[hybrid DFT (HSE06)] ordered Sb2S1.5Se1.5 (space group Pm, #6), +0.5% uniaxial strain along [010]: theoretical band gap = 1.4 eV; vs measured: Sb2S1.5Se1.5 (alloy, Pnma): band gap 1.33 eV (nanostructure, optical absorption)